Calculated properties

| compound | symmetry | functional | result | measured |
|---|---|---|---|---|
| PdBa2O3 | Immm, orthorhombic | r2SCAN | formation energy from the elements -2.2 eV/atom | - |
| trisodium niobate | R3m, rhombohedral | r2SCAN | high-frequency dielectric constant 3.02; minimum optical vibrational frequency 53 cm^-1; highest Γ-point phonon frequency including LO–TO splitting 816 cm^-1; Pekar factor 1/ε∞ − 1/ε_0 0.270 | - |
| RaAgAu | P-6m2 | r2SCAN | total magnetic moment per atom 0.0 μB per atom | - |
| ordered K0.5Na0.5NbO3 | R3m, rhombohedral | r2SCAN | total magnetic moment per atom 0.0 μB per atom | - |
| Ti2CH | R-3m | PBEsol, Reuss's bound at 300 K | BR (300 K, PBEsol) 158 GPa | - |
| BeLi4P2 | R3m, rhombohedral | HSE06 | calculated band gap 1.9 eV | - |
| SrZnPF | P4/nmm | r2SCAN+rVV10 | total magnetic moment per atom 0.0 μB per atom | - |
| BaKP | Pnma, orthorhombic | r2SCAN | high-frequency dielectric constant 5.39 | - |
| Al6Zn2YP8 | R-3m, rhombohedral | r2SCAN | formation energy from the elements -0.7 eV/atom | - |
| MoUB2 | Pnma, orthorhombic | r2SCAN | largest local moment 1.47 Bohr magnetons; saturation magnetic polarisation Js 0.00 T; Fermi-level spin polarization magnitude 0.0 %; energy change from FM to the most stable non-FM ordering -16 meV per magnetic atom | - |
| sodium tellurate(VI) | Cmmm, orthorhombic | r2SCAN | V/N 14 Å³ per atom | Na2TeO4 (Pbcn): volume = 13.22 Å³/atom (diffraction) |
| Pd10CaSrH | Cmmm, orthorhombic | r2SCAN+rVV10 | maximum Drude plasma frequency 4.21 eV; ωp,max/ωp,mid 1.2 | - |